DFT results

WAl (Pmma), on the lattice of WIr by r²SCAN+D3(BJ) → electronic DOS in a window of about ±0.2 eV centered on the Fermi energy 0.475 states/eV per atom, mean carrier speed at the Fermi energy 6.112 10⁵ m/s
Sr2Ag (Pnnm) by r²SCAN+SOC → electronic DOS in a window of about ±0.2 eV centered on the Fermi energy 0.684 states/eV per atom
Cd3MgTe4 (C2/m) by PBEsol → electronic DOS in a window of about ±0.2 eV centered on the Fermi energy 0.407 states/eV per atom
MnBaGe (P4/nmm), -2% (100) biaxial strain by LDA → electronic DOS in a window of about ±0.2 eV centered on the Fermi energy 1.201 states/eV per atom, spin polarization near EF -38.80 %, largest local magnetic moment (spin contribution) 3.089 μB [experiment: unstrained MnBaGe (P4/nmm): ordered moment = 3.7 μB (powder, for Mn, neutron diffraction)]
HfTaW4 (Cmmm) by optB86b-vdW → electronic DOS in a window of about ±0.2 eV centered on the Fermi energy 0.613 states/eV per atom
AgW (P4/nmm) by PBEsol → electronic DOS in a window of about ±0.2 eV centered on the Fermi energy 0.393 states/eV per atom
NiGe (P213) by HSE12s → electronic DOS in a window of about ±0.2 eV centered on the Fermi energy 0.203 states/eV per atom
Y2GaSb4 (P-4m2) by WC → electronic DOS in a window of about ±0.2 eV centered on the Fermi energy 0.376 states/eV per atom